First-principles data

Crystal & Space group & Theory & Remark & net magnetic moment μ [μB per atom] & measured \\
\hline
tetragonal Ta9Os5Rh2 intermetallic & I4/mmm & DFT-PBE & - & 0.00 & - \\
η-Ti3N2 & - & DFT-r2SCAN & - & 0.00 & - \\
tetragonal rubidium bismuth fluoride RbBiF6 & P4_2/m & PBE0 & - & 0.00 & - \\
RbOH·H2O & Cmc21 & r2SCAN+rVV10 & - & 0.00 & - \\
monoclinic HgSrSiTe4 & C2 & DFT-r2SCAN & - & 0.00 & - \\
orthorhombic yttrium cadmium telluride Y2CdTe4 & Pnma & r2SCAN+rVV10 & - & 0.00 & - \\
hexagonal Sc3Ti2Sn3 intermetallic & P6_3/mcm & DFT-PBE & - & 0.00 & - \\
tetragonal potassium gallium oxide KGaO2 & P4_12_12 & DFT-r2SCAN & - & 0.00 & - \\
trigonal vanadium rhenium chloride VReCl6 & P-31m & r2SCAN+U+rVV10 & - & 0.00 & - \\
layered antiperovskite Na4OI2 & - & DFT-r2SCAN & - & 0.00 & - \\
tetragonal MgRbIBr2 & P4/mbm & DFT-r2SCAN & - & 0.00 & - \\
hexagonal LiSc3Mg3Ga2 intermetallic & P-62m & DFT-PBE & - & 0.00 & - \\
cubic MnBaKIO6 & F-43m & r2SCAN+U & - & 0.00 & - \\
KLu3O5 & Cmcm & DFT-PBE & - & 0.00 & - \\
ilmenite (TiFeO3) & - & DFT-PBE & - & 0.80 & - \\
FeRhSn & F-43m & DFT-PBE & - & 1.00 & - \\
tetragonal Co2AuBe2 intermetallic & I4/mmm & DFT-r2SCAN & - & 0.64 & - \\
monoclinic potassium bismuth bromide K3BiBr6 & P2_1/c & r2SCAN+rVV10 & - & 0.00 & - \\
Ta5Si3B & P63/mcm & DFT-r2SCAN & - & 0.00 & - \\
Pd3Mo2Cl12 & P2/m & r2SCAN+U+rVV10 & - & 0.24 & - \\
monoclinic magnesium tin fluoride MgSnF4 & C2 & r2SCAN+rVV10 & - & 0.00 & - \\
cubic TaMn2 intermetallic & Fd-3m & DFT-PBE & - & 0.49 & - \\
Fr2CdSnTe4 & I-42m & r2SCAN+rVV10 & - & 0.00 & - \\
tetragonal Cd2MnSr2As2O2 & I4/mmm & DFT-r2SCAN & - & 0.00 & - \\
BaTc2Sb2 & I4/mmm & r2SCAN+rVV10 & the magnetic order is undecided & 0.00 & - \\
cubic HeNiF3 & Fm-3m & r2SCAN+U & - & 0.20 & - \\
rhombohedral sodium ruthenium niobium oxide Na2RuNbO6 & R-3 & DFT-r2SCAN & - & 0.00 & - \\
rhombohedral lithium chromium technetium oxide LiCrTc2O6 & R3 & DFT-r2SCAN & - & 0.30 & - \\
ThCr2Si2-type LaCo2P2 & I4/mmm & DFT-r2SCAN & the magnetic order is undecided & 0.00 & net moment 0.184 μB/atom (at 2 K, from Arrott plots of the magnetisation, on a single crystal) \\
orthorhombic RuCa2O3Cl & Cmcm & r2SCAN+rVV10 & - & 0.00 & - \\
orthorhombic cerium beryllium silicide CeBeSi2 & Cmcm & DFT-r2SCAN & - & 0.00 & - \\
orthorhombic WRe2Ni2 intermetallic & Cmcm & r2SCAN+rVV10 & - & 0.00 & - \\